DFT results

| Formula | Space group | Case | Functional | Remark | Result | lab value |
|---|---|---|---|---|---|---|
| InAl2As2Sb | Imm2 | -1% uniaxial strain along [001] | DFT-LDA | - | calculated minimum direct band gap 0.341 eV | - |
| SnCdSe₂ | #123 | ε_[001] = +1.2%, uniaxial | DFT (PBE) | - | D(E) averaged from about 0.2 eV below to about 0.2 eV above EF 0.203 states/eV per atom; ΔE vs. the undeformed cell 1.098 meV/atom; σ (uniaxial, tension positive) 1.120 GPa | - |
| InTe | - | sheet | DFT (PBEsol) | - | electron affinity 3.79 eV | - |
| LuVO₃ | #221 | - | PBEsol+U | doubtful | near-EF spin polarization 17.90 %; maximum spin magnetic moment on a single atom 0.407 μ_B | LuVO3 (Pnma): ordered moment 1.2 μB (single crystal, for V, single-crystal neutron diffraction and spherical neutron polarimetry) |
| Na₄SrSe₂F₂ | #123 | - | DFT-LDA | - | calculated band-gap energy 1.15 eV | - |
| TiMo₂Ni₉ | #160 | ε_[0001] = +0.5%, uniaxial | DFT-LDA | - | D(E) averaged from about 0.4 eV below to about 0.4 eV above EF 0.867 states/eV per atom | - |
| ZnHg₅Te₆ | #157 | - | DFT (PBEsol) | - | ΔHf -0.20 eV per atom | - |
| VSnSe₄ | #10 | uniaxially strained by +3.6% along [001], zero transverse strain | DFT-LDA | - | D(E) averaged from about 0.2 eV below to about 0.2 eV above EF 0.600 states/eV per atom; near-EF spin polarization 15.82 %; maximum spin magnetic moment on a single atom 0.598 μ_B | - |